{"formula": "rock-salt RbH", "sg": "Fm-3m, #225", "xc": "DFT (PBEsol)", "cell length a [Å]": 5.926, "density ρ [g cm⁻³]": 2.760, "average nearest-neighbour interatomic distance [Å]": 2.963, "average distance from Rb to its 6 nearest neighbors [Å]": 2.963, "expt.": "a = 6.052 Å (rock-salt), density 2.6 g/cm³ (rock salt, direct determination)"}
{"formula": "GeSc2SeTe3", "sg": "Imm2, #44", "xc": "DFT (PBE)", "cell length a [Å]": 5.799, "lattice parameter b [Å]": 5.878, "lattice constant c [Å]": 11.46, "density ρ [g cm⁻³]": 5.306, "average nearest-neighbour interatomic distance [Å]": 2.780, "shortest interatomic contact [Å]": 2.586}
{"formula": "RuCuAl4", "sg": "P4/mmm", "case": "Pt substituting for Cu, 25% Pt", "xc": "DFT (PBE)", "cell length a [Å]": 4.311, "lattice constant c [Å]": 5.486, "average distance from the dopant site to its 10 nearest neighbors [Å]": 2.629, "volume change per atom [%]": 0.924}
{"formula": "Cu2GaAlO4", "sg": "P-3m1, #164", "xc": "DFT (PBEsol)", "cell length a [Å]": 2.912, "lattice constant c [Å]": 11.37, "density ρ [g cm⁻³]": 5.726, "average nearest-neighbour interatomic distance [Å]": 1.875, "shortest interatomic contact [Å]": 1.848}
{"formula": "SnGeSi2O8", "sg": "Pm, #6", "case": "F substitutional on O (FO) (site 4 of 8), 12.5% F", "xc": "r2SCAN meta-GGA", "cell length a [Å]": 4.640, "lattice parameter b [Å]": 2.912, "lattice constant c [Å]": 9.384, "average distance from the dopant site to its 3 nearest neighbors [Å]": 2.181, "volume change per atom [%]": 13.43}
{"formula": "inverse Heusler Mn2RuSi", "xc": "DFT (PBE)", "remark": "doubtful", "cell length a [Å]": 5.787, "density ρ [g cm⁻³]": 8.193, "average nearest-neighbour interatomic distance [Å]": 2.506, "shortest interatomic contact [Å]": 2.506, "expt.": "a = 5.826 Å"}
{"formula": "ordered Sb2Se0.5Te2.5", "case": "2D form", "xc": "DFT (PBEsol)", "cell length a [Å]": 4.195, "lattice parameter b [Å]": 7.262, "thickness d from the bottommost to the topmost atom [Å]": 7.348}
{"formula": "VTaO4", "sg": "I-4m2, #119", "xc": "DFT (PBEsol)", "cell length a [Å]": 3.874, "lattice constant c [Å]": 9.620, "density ρ [g cm⁻³]": 6.807, "average nearest-neighbour interatomic distance [Å]": 1.974, "average distance from Ta to its 6 nearest neighbors [Å]": 1.977}
{"formula": "Cd2P2O7", "sg": "C2/m, #12", "xc": "DFT (PBE)", "cell length a [Å]": 6.919, "lattice parameter b [Å]": 9.045, "lattice constant c [Å]": 4.667}
{"formula": "NbMoC2", "sg": "P-3m1", "case": "Ta substituting for Nb, 25% Ta", "xc": "r2SCAN meta-GGA", "cell length a [Å]": 3.021, "lattice constant c [Å]": 5.645, "average distance from the dopant site to its 6 nearest neighbors [Å]": 2.264, "volume change per atom [%]": -0.028}
{"formula": "GaAl2Sb3", "sg": "Cm, #8", "case": "Sn substitutional on Sb (SnSb) (next to 2 Al and 2 Ga), 1 in 15", "xc": "DFT (PBE)", "cell length a [Å]": 7.601, "lattice parameter b [Å]": 13.24, "lattice constant c [Å]": 4.403, "average distance from the dopant site to its 4 nearest neighbors [Å]": 2.660, "volume change per atom [%]": 0.057}
{"formula": "MnP-type NiSi", "case": "Al substitutional on Si (AlSi), 1 in 16", "xc": "r2SCAN meta-GGA", "remark": "doubtful: the k-mesh, or the interpolation on it, may be too coarse", "cell length a [Å]": 5.117, "lattice parameter b [Å]": 3.357, "lattice constant c [Å]": 5.562}
{"formula": "Ge2Si3O10", "sg": "C2", "xc": "DFT (PBE)", "cell length a [Å]": 10.57, "lattice parameter b [Å]": 10.27, "lattice constant c [Å]": 7.925}
{"formula": "ordered Hf0.6Zr0.4Se2", "sg": "P-3m1, #164", "xc": "r2SCAN+D3(BJ)", "cell length a [Å]": 3.764, "lattice constant c [Å]": 30.97}
{"formula": "NbMoB4", "sg": "Pmmm, #47", "case": "Cl substitutional on B (ClB) (site 1 of 2), 1 in 16", "xc": "DFT (PBEsol)", "cell length a [Å]": 3.103, "lattice parameter b [Å]": 3.315, "lattice constant c [Å]": 5.522, "average distance from the dopant site to its 3 nearest neighbors [Å]": 2.225, "volume change per atom [%]": 6.799}
{"formula": "RbLiS", "sg": "P4/nmm, #129", "xc": "DFT (PBEsol)", "cell length a [Å]": 4.366, "lattice constant c [Å]": 7.194, "expt.": "a = 4.424, c = 7.255 Å (diffraction)"}
{"formula": "LiCa2Mg", "sg": "Fm-3m", "case": "Sr substituting for Ca, 1 in 16", "xc": "DFT (PBE)", "cell length a [Å]": 7.982, "average distance from the dopant site to its 8 nearest neighbors [Å]": 3.524, "volume change per atom [%]": 1.094}
{"formula": "HgP4", "sg": "P21/c, #14", "xc": "r2SCAN meta-GGA", "cell length a [Å]": 5.507, "lattice parameter b [Å]": 5.257, "lattice constant c [Å]": 7.833}
{"formula": "WSeTe", "sg": "P-3m1, #164", "xc": "rev-vdW-DF2", "cell length a [Å]": 3.418, "lattice constant c [Å]": 13.62, "density ρ [g cm⁻³]": 9.410, "average nearest-neighbour interatomic distance [Å]": 2.616, "average interlayer spacing [Å]": 6.811}
{"formula": "Ta2PdS6", "sg": "C2/m, #12", "xc": "PBE+D3(BJ)", "cell length a [Å]": 11.57, "lattice parameter b [Å]": 3.249, "lattice constant c [Å]": 9.846, "density ρ [g cm⁻³]": 6.527, "average nearest-neighbour interatomic distance [Å]": 2.404, "angle between the a and c axes of the conventional cell [°]": 114.7, "expt.": "a = 11.787, b = 3.272, c = 9.971 Å (diffraction, on the paper's own axes)"}
{"formula": "GaAlAsSb", "sg": "P3m1, #156", "xc": "DFT (PBE)", "cell length a [Å]": 4.211, "lattice constant c [Å]": 6.951, "density ρ [g cm⁻³]": 4.564, "average nearest-neighbour interatomic distance [Å]": 2.549, "shortest interatomic contact [Å]": 2.512}
{"formula": "inverse perovskite Sr3SnO", "case": "Sb substitutional on Sn (SbSn), 1 in 7", "xc": "DFT (PBEsol)", "cell length a [Å]": 5.087, "average distance from the dopant site to its 12 nearest neighbors [Å]": 3.621, "volume change per atom [%]": -0.299}
{"formula": "CdHg5S6", "sg": "Pm", "case": "Al substituting for Hg (site 3 of 5), 20% Al", "xc": "DFT (PBE)", "cell length a [Å]": 7.307, "lattice parameter b [Å]": 4.167, "lattice constant c [Å]": 10.34, "average distance from the dopant site to its 4 nearest neighbors [Å]": 2.367, "volume change per atom [%]": -1.883}
{"formula": "CNH6F", "sg": "R3m, #160", "xc": "PBE+D3(BJ)", "cell length a [Å]": 4.388, "lattice constant c [Å]": 13.41, "density ρ [g cm⁻³]": 1.137, "average nearest-neighbour interatomic distance [Å]": 1.135, "average interlayer spacing [Å]": 4.472}
{"formula": "Y2Sc2Si3", "sg": "P-6m2, #187", "xc": "DFT (PBEsol)", "cell length a [Å]": 4.714, "lattice constant c [Å]": 8.941}
{"formula": "ordered AlAs0.5Sb0.5", "sg": "P-4m2, #115", "case": "Si substitutional on As (SiAs), 1 in 8", "xc": "DFT (PBEsol)", "cell length a [Å]": 4.183, "lattice constant c [Å]": 5.944, "average distance from the dopant site to its 4 nearest neighbors [Å]": 2.452, "volume change per atom [%]": -0.043}
{"formula": "FeCoPtNi", "sg": "Pmmm, #47", "case": "Zn substitutional on Co (ZnCo), 12.5% Zn", "xc": "DFT (PBEsol)", "cell length a [Å]": 3.597, "lattice parameter b [Å]": 3.621, "lattice constant c [Å]": 3.681, "average distance from the dopant site to its 12 nearest neighbors [Å]": 2.605, "volume change per atom [%]": 0.669}
{"formula": "K3P", "sg": "P63/mmc", "xc": "DFT (PBE)", "cell length a [Å]": 5.738, "lattice constant c [Å]": 10.14, "density ρ [g cm⁻³]": 1.702, "average nearest-neighbour interatomic distance [Å]": 3.322, "shortest interatomic contact [Å]": 3.313, "expt.": "a = 5.691, c = 10.05 Å (powder, X-ray diffraction)"}
{"formula": "Sb2S3", "sg": "C2/m", "xc": "PBE+D3(BJ)", "cell length a [Å]": 14.02, "lattice parameter b [Å]": 3.796, "lattice constant c [Å]": 9.000, "density ρ [g cm⁻³]": 4.735, "average nearest-neighbour interatomic distance [Å]": 2.514, "angle between the a and c axes of the conventional cell [°]": 95.62, "expt.": "Sb2S3 (stibnite, Pnma): density 4.5 g/cm³ (specific gravity)"}
{"formula": "chalcopyrite CuGaSe2", "sg": "I-42d", "xc": "DFT (PBEsol)", "cell length a [Å]": 5.568, "lattice constant c [Å]": 11.07, "expt.": "a = 5.612 Å"}
{"formula": "NbWS2Se2", "sg": "P-6m2, #187", "case": "vanadium substitutional on Nb, 1 in 4", "xc": "PBE+D3(BJ)", "cell length a [Å]": 3.257, "lattice constant c [Å]": 12.39, "average distance from the dopant site to its 6 nearest neighbors [Å]": 2.498, "volume change per atom [%]": -1.013}
{"formula": "SrCaZn4P4", "sg": "P-1, #2", "xc": "r2SCAN meta-GGA", "cell length a [Å]": 4.048, "lattice parameter b [Å]": 7.009, "lattice constant c [Å]": 8.055}